Computed values

r²SCAN run on MnRhPtZn (space group F-43m) finished: net moment = 1.14 μB/atom
PET-MAD-S 1.6 (machine-learned potential) run on CsNaSeF6 (space group P312), +2% biaxial strain in the (0001) plane finished: volume = 20.5 Å³/atom
HSE06 run on Zn4AuCu (space group P4/mmm) finished: density of states within about 0.2 eV of the Fermi level = 0.177 states/eV per atom
r2SCAN+SOC run on tetragonal BeCd3Se4 (space group I-42m, no. 121) finished: calculated smallest direct gap = 1.466 eV
LDA run on tetragonal CaMgP4Si2 (space group I-4, no. 82) (remark: doubtful) finished: mean electronic relative permittivity = 10.04, long-wavelength refractive index (mean over directions) = 3.168
r²SCAN run on orthorhombic Ag3W (space group Pmmm, no. 47) finished: density = 12.56 g/cm³, mean distance to the nearest neighbour = 2.692 Å, lattice constant a = 2.692 Å, lattice constant b = 4.219 Å, lattice constant c = 5.907 Å, mean distance from the Ag site to its 12 nearest neighbours = 2.884 Å
r²SCAN run on Ag2CdGeTe2Se2 (space group C2) finished: volume = 29.2 Å³/atom
HSE06 run on trigonal CdPb5S5Se (space group P3m1, no. 156), [0001] axis strained uniaxially by +2% finished: calculated band gap = 0.95 eV
PET-OMAD-S (machine-learned potential) run on monoclinic H2NNa (space group Cm, no. 8) finished: volume = 9.6 Å³/atom; vs experiment: H2NNa (Fddd): volume = 11.79 Å³/atom (diffraction)
PBEsol run on monoclinic BiO8Sb3 (space group C2, no. 5), +3% isotropic strain within the (001) plane finished: volume = 13.3 Å³/atom
MACE-MPA-0 (machine-learned potential) run on orthorhombic AsSbSr4 (space group Cmcm, no. 63) finished: energy of formation = -0.83 eV/atom
r²SCAN run on tetragonal BaGa3Rh (space group I4mm, no. 107) finished: resistivity from phonons at 300 K (in the basal plane) = 28.89 μΩ cm, resistivity from phonons at 300 K (along c) = 56.31 μΩ cm, electron-phonon coupling constant λ = 0.717, electrons' mean free path at 300 K = 4.397 nm
HSE06 run on L10 FePt, [100] axis strained uniaxially by +3% finished: volume = 14.3 Å³/atom; vs experiment: unstrained FePt (P4/mmm): volume = 13.80 Å³/atom (diffraction)
optB86b-vdW run on TaIrZn (space group Imm2) (remark: doubtful: it includes the strain energy of another functional's geometry) finished: energy of formation = -0.33 eV/atom
PBEsol+SOC run on monoclinic Ge3PbSi3Sn (space group Pm, no. 6), +1% isotropic strain within the (001) plane finished: density of states within about 0.2 eV of the Fermi level = 0.071 states/eV per atom
r2SCAN+SOC run on monoclinic As3Nb3PSb2Ta3 (space group C2, no. 5) finished: volume = 18.5 Å³/atom
PET-OMat-S (machine-learned potential) run on hexagonal Ge2Mg4PdPt (space group P-6m2, no. 187) (remark: without LO-TO splitting) finished: top optical phonon = 308 cm-1
PET-MAD-S 1.6 (machine-learned potential) run on monoclinic BeCdTe4Zn2 (space group Cm, no. 8) finished: volume = 28.5 Å³/atom
HSE03 run on tetragonal BCuS2 (space group I-42d, no. 122), +2% isotropic strain within the (110) plane finished: calculated smallest direct gap = 2.675 eV; vs experiment: unstrained BCuS2 (I-42d): band gap = 3.61 eV (powder, UV-Vis diffuse reflectance)
MACE-MPA-0 (machine-learned potential) run on CaCu4Zn2 (space group I4/mmm) finished: volume = 15.3 Å³/atom
r²SCAN run on tetragonal MgPd6Sr (space group P4/mmm, no. 123) finished: energy of formation = -0.41 eV/atom
r²SCAN run on antiperovskite AlLa3N finished: energy of formation = -0.92 eV/atom
PBEsol run on tetragonal AsMn3Ni (space group P-4m2, no. 115) (remark: doubtful) finished: net moment = 0.00 μB/atom
PBEsol+D3(BJ) run on tetragonal Al2GaP2Sb (space group I-4m2, no. 119) finished: mean electron mass = 0.35 m_e
HSE06 run on cubic Cu2GaZr (space group Fm-3m, no. 225) finished: calculated band gap = 0.00 eV
PET-OMat-S (machine-learned potential) run on Cd3Zn2Se2Te3 (space group R3m), -0.75% biaxial strain in the (0001) plane (remark: without LO-TO splitting) finished: top optical phonon = 207 cm-1
r²SCAN run on hexagonal Mg5Sr (space group P6/mmm, no. 191) finished: lowest optical phonon at the zone centre (negative if imaginary) = 72.76 cm⁻¹
PBEsol on HSE06 bands + spin-orbit coupling run on MgZnO2 (space group Pmn21) finished: electron mobility at 300 K (mean over directions) = 244.6 cm²/(V s), electron mobility at 300 K (in the strained plane, on average) = 255.1 cm²/(V s), electron mobility at 300 K (normal to the strained plane) = 223.5 cm²/(V s)
HSE06 run on rhombohedral Cd3Hg2S5 (space group R3m, no. 160) finished: lowest optical phonon at the zone centre (negative if imaginary) = 24.13 cm⁻¹
HSE06 run on tetragonal CaO8V2Zr (space group I-4m2, no. 119) finished: calculated smallest direct gap = 3.994 eV
N12 run on orthorhombic AgRh3 (space group Cmmm, no. 65) finished: volume = 14.4 Å³/atom
HSE06 run on β-MnNi, [110] axis strained uniaxially by +0.8% finished: net moment = 2.50 μB/atom